formula; symmetry; case; method; result; expt.
Hf2CN; R-3m; -; PET-MAD-S 1.6 (machine-learned potential); formation energy per atom -1.6 eV/atom; -
TiO; Pm-3m; -; r2SCAN+rVV10; "near-Fermi-level density of states (DOS, window half-width ≈ 0.2 eV) 0.819 states/eV per atom; isotropic shear modulus μ (Hill approximation) 33.74 GPa; Young's modulus (Voigt–Reuss–Hill average) 96.44 GPa; C11 274.0 GPa; C12 204.2 GPa; C44 33.00 GPa"; -
Pd2Si; P-62m; +2.4% uniaxial strain along [1-100], other dimensions held; PBEsol; "near-Fermi-level density of states (DOS, window half-width ≈ 0.2 eV) 0.211 states/eV per atom; elastic strain energy 6.381 meV per atom; uniaxial stress σ (positive in tension) 5.937 GPa"; -
Y4CrGa12; Im-3m; -; PBE; atomic volume 19 A^3/atom; -
GdVO4; I4_1/amd; -1% biaxial strain in the (110) plane; LAK; average electron effective mass 1.13 m0; -
CsO3Cl; R3m; on the lattice of RbO3Cl; r2SCAN; "C33 39.03 GPa; C44 15.59 GPa; Voigt-Reuss-Hill Poisson ratio ν_VRH 0.314; longitudinal wave velocity of the polycrystalline aggregate 3.688 km/s; polycrystalline transverse sound velocity 1.922 km/s; Debye temperature from elastic wave velocities 247.5 K"; -
GaAlO3; R3c; -; HSE06@PBE; computed electronic band gap 5.7 eV; GaAlO3 (alloy, R-3c): band gap = 6.45 eV (film, XPS energy-loss onset)
TaSi; Fm-3m; -; rev-vdW-DF2; "near-Fermi-level density of states (DOS, window half-width ≈ 0.2 eV) 0.587 states/eV per atom; average band velocity magnitude at E_F 6.455 10⁵ m/s"; -